DFT results

r2SCAN+D3(BJ)-ATM run on scheelite-type SrMoO4 (I41/a) finished: highest zone-centre vibration of the computed cell = 904.9 cm⁻¹
vdW-DF3-opt1 run on tetragonal ordered Ba0.5Sr0.5ZrO3 (I-42m) (remark: doubtful: the cell and its end members may not have kept one structure) finished: energy of mixing from BaZrO3 and SrZrO3 in the I4/mcm structure = 8.179 meV/atom
r2SCAN+D3(BJ) run on Bi4SOSe2Cl4 (Cm), +4.5% uniaxial strain along [001] finished: lowest optical phonon at the zone centre (negative if imaginary) = -30.22 cm⁻¹
DFT-PBEsol run on tetragonal cesium calcium magnesium antimonide Cs2CaMgSb2 (P-4m2) finished: elastic Debye temperature = 158.7 K
DFT-r2SCAN run on In2GaPSb2 (P3m1) finished: volume = 29.8 Å³ per atom
DFT-r2SCAN run on triclinic strontium zirconium lead oxide Sr4ZrPb3O12 (P-1), +1.6% (010) biaxial strain, out-of-plane dimension fixed finished: lowest optical phonon at the zone centre (negative if imaginary) = 71.45 cm⁻¹, mean electronic relative permittivity = 5.247, long-wavelength refractive index (mean over directions) = 2.291
DFT-PBEsol run on monoclinic Zr2VCN (C2) finished: elastic Debye temperature = 601.5 K
PET-MAD-S 1.6 (machine-learned potential) run on orthorhombic MgPb4Se3S2 (Immm) finished: highest zone-centre vibration of the computed cell = 215.7 cm⁻¹
DFT-HSE06 run on tetragonal intermetallic Nb5Ru (P4/mmm), uniaxial strain ∥ [100]: +1.6% finished: lowest optical phonon at the zone centre (negative if imaginary) = 81.20 cm⁻¹
DFT-r2SCAN run on orthorhombic intermetallic CaY3 (Pmm2) (remark: doubtful) finished: electron-phonon coupling constant λ = 0.799, electrons' mean free path at 300 K = 1.320 nm
optPBE-vdW run on trigonal intermetallic Pd9CdIn2 (P-3m1) finished: density of states within about 0.4 eV of the Fermi level = 0.871 states/eV per atom, energy of mixing from Pd3In and Pd3Cd in the Pm-3m structure = 0.292 meV/atom
DFT-r2SCAN run on tetragonal intermetallic Ir2PdIn3 (P4/mmm) finished: volume = 17.0 Å³ per atom
DFT-r2SCAN run on orthorhombic ordered Sc0.5Ga0.5YN2 (Cmmm) finished: density = 5.607 g/cm³, mean distance to the nearest neighbour = 2.226 Å, lattice constant a = 6.535 Å, lattice constant b = 9.635 Å, lattice constant c = 3.279 Å, mean distance from the Y site to its 6 nearest neighbours = 2.355 Å
DFT-r2SCAN run on orthorhombic calcium silver gallium silicide CaAgGa2Si (Imm2) finished: density = 5.426 g/cm³, mean distance to the nearest neighbour = 2.632 Å, lattice constant a = 4.157 Å, lattice constant b = 4.310 Å, lattice constant c = 10.78 Å, mean distance from the Ag site to its 4 nearest neighbours = 2.594 Å
PET-OMat-S (machine-learned potential) run on monoclinic intermetallic PdAuZn (Cm), -1.5% biaxial strain parallel to (001) finished: energy relative to the unstrained cell = 3.934 meV/atom, mean in-plane stress, positive in tension = -2.625 GPa
DFT-HSE06 run on monoclinic Cu2GeS3, -1.5% biaxial strain parallel to (001) finished: calculated smallest direct gap = 1.366 eV, energy relative to the unstrained cell = 4.105 meV/atom, mean in-plane stress, positive in tension = -2.400 GPa [expt.: unstrained Cu2GeS3 (Cc): band gap 1.65 eV (powder, 295 K, quantum-efficiency edge)]